First-principles data

Within r2SCAN+D4+SOC, ordered Hg0.5Zn0.5S [Pna21, no. 33] is found to have a theoretical VBM–CBM gap of 1.1 eV.

Germanium substituting for oxygen in iron sesquioxide [R-3c, no. 167] (1 in 24) was studied in GAM (remark: doubtful: it includes the strain energy of another functional's geometry), where its substitution energy equals -3.0 eV.

Within PBEsol, the (11-20) surface of MgHg3S3Se [R3m] (10.4 Å film) is found to have a theoretical VBM–CBM gap of 0.8 eV.

Within MACE-MPA-0 (machine-learned potential), aluminum substituting for germanium in CuTiGe [I4/mmm, no. 139] (1 in 18) is found to have a substitution energy of 0.7 eV.

LaY3LuP5 [Cm, no. 8] was studied in MACE-MPA-0 (machine-learned potential), where its B_0 equals 87 GPa.

Sodium substituting for potassium in KHClI [Pm, no. 6] (1 in 8) was studied in r2SCAN, where its unit-cell edge length a equals 4.799 angstrom, its unit-cell edge length b equals 4.602 angstrom, its cell length c equals 6.667 angstrom, its average distance from the dopant site to its 6 nearest neighbors equals 3.249 angstrom and its relative variation of the volume per atom equals -2.558 %.

The (10-10) surface plane of MgCd2Zn3S6 [P31m, no. 157] (17.6 Å film) was studied in LAK (remark: doubtful: it includes the strain energy of another functional's geometry), where its surface energy σ equals 0.5 J/m².

The (11-20) surface plane of K6O2Se [P-31m, no. 162] (6.9 Å film) was studied in HSE06, where its avg. NN distance r_NN equals 2.558 angstrom, its separation of the film's two opposite outermost atomic planes equals 5.613 angstrom and its minimum interatomic distance equals 2.391 angstrom.

Within PBEsol+DMFT, antiperovskite tetracobalt nitride is found to have a largest persistent d-electron local moment in the paramagnet of 1.724 Bohr magnetons and a maximum short-time (τ = 0) d-shell moment of 1.916 Bohr magnetons.

Within PBEsol, a neutral vacancy on the mercury sublattice (site 1 of 3) in ordered Cd0.5Hg0.375Zn0.125S [Pm, no. 6] (32-atom cell, from the pure elements) is found to have an E_f of 2.7 eV.

Ge substituting for As (next to 1 As and 3 Re) in Re3As7 [Im-3m] (1 in 28) was studied in PBEsol, where its substitution energy equals -0.6 eV.

A sheet of Hf2Zr2TiSe10 [Cm] (2 layers) was studied in r2SCAN+D3(BJ), where its ionisation energy equals 5.8 eV.

Within r2SCAN, Y4BiP3S4 [I-42m, no. 121] is found to have an atomic volume of 21 Å^3/atom.

Within HSE06, Zr3NbC2N2 [R-3m] is found to have a DOS near E_F (about ±0.4 eV) of 0.265 states/eV per atom.

Within DSH, delafossite silver indium oxide is found to have a theoretical largest E_g near the Fermi energy of 2.324 eV and a theoretical electronic gap between occupied and empty levels of 2.324 eV. When it is measured, the optical gap is 1.9 eV (optical onset).

Aluminum substituting for iron (next to 4 Fe, 4 Ni and 4 Pt) in Fe3CoPt2Ni2 [Pmmm, no. 47] (1 in 12) was studied in r2SCAN, where its DOS near E_F (about ±0.4 eV) equals 0.536 states/eV per atom, its near-E_F spin polarization equals -52.38 %, its total spin moment m_s of the cell equals 49.6 Bohr magnetons and its largest local spin magnetic moment μ_spin equals 3.225 Bohr magnetons.

CaRhFeAs2 [F222] was studied in SevenNet-l3i5 (machine-learned potential), where its atomic volume equals 18 Å^3/atom.

Within SG4, palladium substituting for ruthenium (site 2 of 2) in Ru2Si [Pnma, no. 62] (1 in 16) is found to have a DOS near E_F (about ±0.4 eV) of 0.774 states/eV per atom.

The (110) surface plane of TiW [Cmme, no. 67] (6.4 Å film) was studied in PBEsol, where its DOS near E_F (about ±0.2 eV) equals 1.550 states/eV per atom.

The (010) surface plane of Nb5V [C2/m, no. 12] (13.6 Å film) was studied in HSE06, where its workfunction equals 4.7 eV.

Within PBEsol, Hf2Pt3Pd [P4mm, no. 99] is found to have an atomic volume of 17 Å^3/atom.

Platinum substituting for palladium (site 2 of 4) in Pd9Ni2Te [P4/mmm, no. 123] (1 in 18) was studied in SOGGA11, where its DOS near E_F (about ±0.4 eV) equals 1.419 states/eV per atom, its near-E_F spin polarization equals -27.60 %, its total spin moment m_s of the cell equals 4.89 Bohr magnetons and its largest local spin magnetic moment μ_spin equals 0.717 Bohr magnetons.

The (10-10) surface plane of ordered W0.625Mo0.375 [R32, no. 155] (10.2 Å film) was studied in EAM (force field), where its surface energy σ equals 2.5 J/m².

The (100) surface plane of In4Sn [P4/nbm, no. 125] (12.9 Å film) was studied in LDA, where its workfunction equals 4.1 eV.

The (100) surface plane of Rb2KTcO4 [I-4, no. 82] (15.8 Å film) was studied in HSE06, where its conduction band minimum below the vacuum level equals 2.1 eV.

The (110) surface plane of orthorhombic platinum monogermanide (7.8 Å film) was studied in r2SCAN, where its DOS near E_F (about ±0.2 eV) equals 0.381 states/eV per atom.

Cs2CaCd2S4 [C2/m, no. 12] was studied in r2SCAN, where its average electron effective mass equals 0.31 m_0.

Within HSE06, sulfur substituting for oxygen (next to 3 Lu) in Y2LuScO6 [P-6m2, no. 187] (1 in 18) (remark: doubtful: it includes the strain energy of another functional's geometry) is found to have a substitution energy of 4.6 eV.

Within LC-ωPBE, Rb5CuSb2 [R-3m, no. 166] is found to have a theoretical largest E_g near the Fermi energy of 5.696 eV and a theoretical electronic gap between occupied and empty levels of 5.696 eV.

Within HSEsol, the (001) surface plane of plutonium antimonide [Fm-3m, no. 225] (6.2 Å film) is found to have a DOS near E_F (about ±0.2 eV) of 0.092 states/eV per atom, a near-E_F spin polarization of 73.99 % and a largest local spin magnetic moment μ_spin of 4.885 Bohr magnetons.

Within PET-OMat-S (machine-learned potential), Ta2IrCo2 [P4/mbm, no. 127] is found to have a shear modulus (VRH average) of 103.5 GPa, an E_Hill of 273.0 GPa, a stiffness matrix element C11 of 362.7 GPa, a stiffness matrix element C12 of 189.2 GPa, a stiffness matrix element C13 of 197.3 GPa and a stiffness matrix element C33 of 361.2 GPa.

The (11-20) surface plane of Ti4SiC2As [P-6m2, no. 187] (7.7 Å film) was studied in PBEsol, where its DOS near E_F (about ±0.2 eV) equals 0.480 states/eV per atom.